Simulation summary

According to HSE06 hybrid DFT, the (10-10) surface of VRu3 (space group P63/mmc) (4.7 Å film) has an average DOS within approximately ±0.2 eV of the Fermi level of 0.916 states/eV per atom.

At the HISS level, Cu₂DySi₂ (space group #139) shows an average DOS within approximately ±0.2 eV of the Fermi level of 0.170 states/eV per atom, a spin polarization near EF of 1.11 % and a maximum atom-resolved spin moment of 5.045 μ_B. Experimentally, it has an ordered moment of 8.2 μB (for Dy, neutron powder diffraction).

According to HSE06 hybrid DFT, the (110) face of FePtTi₂ (space group #123) (10.1 Å slab) has an average DOS within approximately ±0.2 eV of the Fermi level of 0.587 states/eV per atom.

At the HISS level, a (11-20) film of Ge₂Pt₂Zn (approximately 9 Å thick, indexed in the ordered unit cell, with Ag on the outermost Pt sites) shows an average DOS within approximately ±0.2 eV of the Fermi level of 0.329 states/eV per atom.

At the r²SCAN+SOC level, the (100) face of ordered Ta₀.₅Nb₂.₅W (space group #139) (11.4 Å slab) shows an average DOS within approximately ±0.2 eV of the Fermi level of 0.995 states/eV per atom.

According to BEEF-vdW, the (010) face of La₆NS₂Se₃ (space group #12) (6.1 Å slab) has an average DOS within approximately ±0.2 eV of the Fermi level of 0.757 states/eV per atom.

According to DFT (PBEsol), the (112̄0) face of hexagonal close-packed Sn (11.8 Å slab) (remark: doubtful) has an average DOS within approximately ±0.2 eV of the Fermi level of 0.603 states/eV per atom.

At the DFT-LDA level, the (11-20) surface of BaSrPtGe (space group R3m) (6.6 Å film) shows an average DOS within approximately ±0.2 eV of the Fermi level of 0.938 states/eV per atom.

According to r2SCAN meta-GGA, the (101̄0) face of Au₂CuSc₃Zn₃ (space group #189) (18.2 Å slab) has an average DOS within approximately ±0.2 eV of the Fermi level of 0.699 states/eV per atom.

At the DFT-LDA level, the (010) face of NiPdTe (space group #62) (7.5 Å slab) shows an average DOS within approximately ±0.2 eV of the Fermi level of 0.738 states/eV per atom.

At the HSE06 hybrid DFT level, the (100) face of OSc₂Zr (space group #65) (4.8 Å slab) shows an average DOS within approximately ±0.2 eV of the Fermi level of 0.883 states/eV per atom.

At the r2SCAN meta-GGA level, the (112̄0) face of Co₃Fe₃Ni (space group #160) (6.2 Å slab) shows an average DOS within approximately ±0.2 eV of the Fermi level of 0.692 states/eV per atom, a spin polarization near EF of -56.61 % and a maximum atom-resolved spin moment of 3.229 μ_B.

According to r2SCAN meta-GGA, the (110) face of ordered TaW₀.₈Mo₀.₂ (space group #123) (9.1 Å slab) (remark: doubtful) has an average DOS within approximately ±0.2 eV of the Fermi level of 0.714 states/eV per atom.

At the SG4 level, a (100) film of Sn₂YZn (thickness ≈ 9 Å, Ge substituted for the outermost Sn) shows an average DOS within approximately ±0.2 eV of the Fermi level of 0.469 states/eV per atom.

According to r2SCAN meta-GGA, C₄NbTa₂Ti (space group #99) has an average DOS within approximately ±0.2 eV of the Fermi level of 0.327 states/eV per atom.

According to vdW-DF2, a sheet of S₃SeTaW (space group #6) (layer number N = 1) has an average DOS within approximately ±0.2 eV of the Fermi level of 0.431 states/eV per atom.

According to HSE06 hybrid DFT, the (112̄0) face of AlCu₆ (space group #166) (3.9 Å slab) has an average DOS within approximately ±0.2 eV of the Fermi level of 0.290 states/eV per atom.

According to r²SCAN+SOC, the (001) face of Ag₄Au (space group #139) (10.3 Å slab) has an average DOS within approximately ±0.2 eV of the Fermi level of 0.245 states/eV per atom.

At the r2SCAN meta-GGA level, the (101̄0) face of In₂MgRh₃ (space group #164) (11.6 Å slab) shows an average DOS within approximately ±0.2 eV of the Fermi level of 0.396 states/eV per atom.

According to r2SCAN meta-GGA, the (100) surface of SrHg2In2 (space group I4/mmm) (4.6 Å film) (remark: doubtful) has an average DOS within approximately ±0.2 eV of the Fermi level of 0.694 states/eV per atom.

According to DFT (PBEsol), the (112̄0) face of CHf₂Sn (space group #160) (8.2 Å slab) has an average DOS within approximately ±0.2 eV of the Fermi level of 0.469 states/eV per atom.

At the v2-sregTM level, a (110) film of CoFe₅Ni₄ (approximately 8 Å in thickness, {310}-oriented in the parent tetragonal frame, manganese in place of the outermost iron) shows an average DOS within approximately ±0.2 eV of the Fermi level of 0.749 states/eV per atom, a spin polarization near EF of -55.00 % and a maximum atom-resolved spin moment of 3.888 μ_B.

According to GAM, Co₂CuPt₂ (space group #44) has an average DOS within approximately ±0.2 eV of the Fermi level of 1.083 states/eV per atom, a spin polarization near EF of -70.94 % and a maximum atom-resolved spin moment of 1.990 μ_B.

According to SCAN+rVV10, a (110) film of FeInTi₂ (film thickness ~8 Å, plane indexed on the ordered lattice) has an average DOS within approximately ±0.2 eV of the Fermi level of 0.860 states/eV per atom.

According to DFT (PBEsol), the (111) surface of Rh6Al2B (space group Fm-3m) (4.5 Å film) has an average DOS within approximately ±0.2 eV of the Fermi level of 1.353 states/eV per atom.

At the r2SCAN meta-GGA level, the (110) face of PtRh₂ (space group #139) (9.5 Å slab) shows an average DOS within approximately ±0.2 eV of the Fermi level of 1.709 states/eV per atom.

According to DFT-LDA, the (100) face of CoTi₄ (space group #87) (10.5 Å slab) has an average DOS within approximately ±0.2 eV of the Fermi level of 1.288 states/eV per atom.

At the HISS level, AlGdNi (space group #189) shows an average DOS within approximately ±0.2 eV of the Fermi level of 0.523 states/eV per atom, a spin polarization near EF of 1.87 % and a maximum atom-resolved spin moment of 7.168 μ_B.

At the r²SCAN-L level, CaY3 (space group P63/mmc) shows an average DOS within approximately ±0.2 eV of the Fermi level of 2.250 states/eV per atom.

At the r²SCAN+rVV10 level, the (010) face of Ca₂RuSi₂ (space group #12) (4.3 Å slab) shows an average DOS within approximately ±0.2 eV of the Fermi level of 0.666 states/eV per atom.

At the r2SCAN meta-GGA level, a (001) film of AlNi₂Pt₆ (approximately 8 Å thick, indexed in the ordered unit cell, with Ir on the outermost Pt sites) shows an average DOS within approximately ±0.2 eV of the Fermi level of 1.117 states/eV per atom, a spin polarization near EF of -44.33 % and a maximum atom-resolved spin moment of 0.907 μ_B.

At the r2SCAN meta-GGA level, the (100) surface of Ag4Al (space group I4/m) (9.5 Å film) (remark: doubtful) shows an average DOS within approximately ±0.2 eV of the Fermi level of 0.311 states/eV per atom.